Calculated properties

GFN1-xTB (tight binding) gives AlGa5As6 (space group Cm) a softest optical mode frequency at q = 0 (negative if unstable) of 45.70 1/cm.

Experiment gives unstrained RuSi (P213) a band gap of 0.31 eV (activated resistivity). HSE06@PBE gives FeSi-type RuSi (space group P213) (+3% uniaxial strain along [111]) (remark: doubtful: the step to a band edge, which was taken from another method's bands, may not hold here) a calculated bandgap of 0.25 eV.

PBE+U predicts that VCaF7 (space group P2_1/m) has an E_form of -3.22 eV atom⁻¹.

DFT (PBE) gives AlInPAs (space group P3m1) (biaxially strained by -2.4% in the (0001) plane, cell otherwise fixed) (remark: without LO-TO splitting) a top zone-centre optical mode of 396 1/cm.

MACE-MPA-0 (machine-learned potential) gives Ta3Zr2C5 (space group C2/m) a softest optical mode frequency at q = 0 (negative if unstable) of 101.5 1/cm.

DFT (r2SCAN) predicts that AlBNSb (space group Cm) has a unit-cell parameter a of 16.79 Å, a lattice parameter b of 3.120 Å, a unit-cell edge length c of 4.852 Å, a volumetric mass density of 4.561 g/cc, a mean distance to the closest neighbouring atom of 1.866 Å and a ∠(a, c) of the conventional cell of 95.85 °.

PBE+D3 predicts that GaIn4P3As2 (space group R3m) has a bulk modulus of 59 GPa.

DFT (PBE) gives Al4InScN6 (space group Cm) (under biaxial strain of -1.5% in the (001) plane) an electron band mass of 0.32 m_0.

DFT (PBEsol) predicts that Au4Hf3 (space group R-3) has an atomic volume of 18.7 Å3/atom.

PBE+D3(BJ) predicts that WSnS2Te2 (space group Cm) has an E_form of -0.24 eV atom⁻¹.

DFT (PBEsol) predicts that GaLuO3 (space group P3m1) (under biaxial strain of -1.2% in the (0001) plane) (remark: without LO-TO splitting) has a top zone-centre optical mode of 692 1/cm.

PET-MAD-S 1.6 (machine-learned potential) gives SnSi5 (space group I-4m2) a bulk modulus of 77 GPa.

Experiment gives Cd0.5Zn0.5S0.5Se0.5 (wurtzite, P63mc) a band gap of 2.43 eV (film, 300 K, optical transmission). DFT (LDA) predicts that CdZnSSe (space group P3m1) has a calculated bandgap of 0.54 eV.

SevenNet-0+D3(BJ) (machine-learned potential) predicts that In2Ga2Se3Te (space group P3m1) (+0.75% shear strain between [1-100] and [0001]) has a total energy per atom referenced to zero strain of 0.033 meV atom⁻¹ and a shear stress component of 0.048 GPa.

SevenNet-0 (machine-learned potential) gives SnNaO3 (space group P4mm) an E_form of -1.22 eV atom⁻¹.

SevenNet-l3i5 (machine-learned potential) predicts that ZrTa2NbN4 (space group Cmmm) has an atomic volume of 11.2 Å3/atom.

DFT (PBEsol) gives CoPdNi (space group P3m1) an atomic volume of 12.0 Å3/atom.

r²SCAN+rVV10 predicts that Nb2S3Se (space group P3m1) (at 1.5 GPa) has a N(E) within ~0.2 eV of EF of 0.856 states/eV per atom.

Stillinger-Weber (force field) predicts that CdHgSe2 (space group P-4m2) (at 3 GPa) has an atomic volume of 26.5 Å3/atom.

PET-OMat-S (machine-learned potential) gives Sn2Si4C5Ge (space group P3m1) (+1.5% biaxial strain in the (0001) plane) an atomic volume of 14.3 Å3/atom.

TPSS predicts that In3Cu3Sb2 (space group Pmm2) has a N(E) within ~0.2 eV of EF of 0.389 states/eV per atom.

DFT (PBEsol) gives AlInTe3 (space group P6_3/mmc) (remark: without LO-TO splitting) a top zone-centre optical mode of 305 1/cm.

DFT (PBEsol) predicts that NbZrBa2O6 (space group Fm-3m) has an atomic volume of 14.1 Å3/atom.

PET-OMat-S (machine-learned potential) predicts that V3Ta2CN4 (space group P3m1) (under biaxial strain of +1.2% in the (10-10) plane) has a total energy per atom referenced to zero strain of 6.680 meV atom⁻¹ and a direction-averaged in-plane stress σip (positive for tension) of 8.818 GPa.

optB88-vdW gives Ti2SrBaO6 (space group P4mm) (biaxially strained by +3% in the (001) plane, cell otherwise fixed) a mh* (harmonic average over directions) of 1.235 m_0, a total energy per atom referenced to zero strain of 25.93 meV atom⁻¹ and a direction-averaged in-plane stress σip (positive for tension) of 10.10 GPa.

DFT (r2SCAN) gives In6PAs5 (space group Cm) (remark: doubtful: the gap is so narrow that the bands may be inverted) a mh* (harmonic average over directions) of 0.046 m_0.

rev-vdW-DF2 gives Ge2SSe (space group Pmn2_1) (under biaxial strain of -0.8% in the (010) plane) an electron band mass of 0.29 m_0.

MACE-MPA-0 (machine-learned potential) gives Ga3InAl2N3Sb3 (space group P31m) (remark: without LO-TO splitting) a top zone-centre optical mode of 616 1/cm.

DFT (PBEsol) gives Mo2SSe2Te (space group P3m1) (under biaxial strain of +1.5% in the (0001) plane) (remark: doubtful: the gap is so narrow that the bands may be inverted) an electron band mass of 0.63 m_0.

SCAN predicts that PdCoB2 (space group P21/m) (remark: doubtful: it includes the strain energy of another functional's geometry) has an E_form of -0.09 eV atom⁻¹.

LAK gives LuNbO4 (space group P-4m2) an atomic volume of 11.7 Å3/atom.

PBE+U predicts that MnBaF6 (space group Cmme) has an atomic volume of 14.8 Å3/atom.